* Mg2CdZn3S6 (P3m1, trigonal): DFT-LDA volume 17 Å³/atom
* cotunnite (PbCl2), at 4 GPa: GGA-PBEsol volume 23 Å³/atom; vs expt.: PbCl2 (Pnma) at ambient pressure: volume 25.91 Å³/atom (diffraction)
* MnFeB2 (Imm2, orthorhombic): OFR2 volume 8 Å³/atom
* Hf7Ir (I4/mmm, tetragonal): SG4 volume 20 Å³/atom
* CaAl2Sb2 (R-3m): GGA-PBEsol volume 28 Å³/atom
* AgIn2PSe2 (I-4m2, tetragonal): r²SCAN volume 27 Å³/atom
* BeHg2TeSe2 (Cmc21, orthorhombic): MACE-MPA-0+D3(BJ) (machine-learned potential) volume 26 Å³/atom
* TaAuCu (P-6m2, hexagonal): r²SCAN volume 15 Å³/atom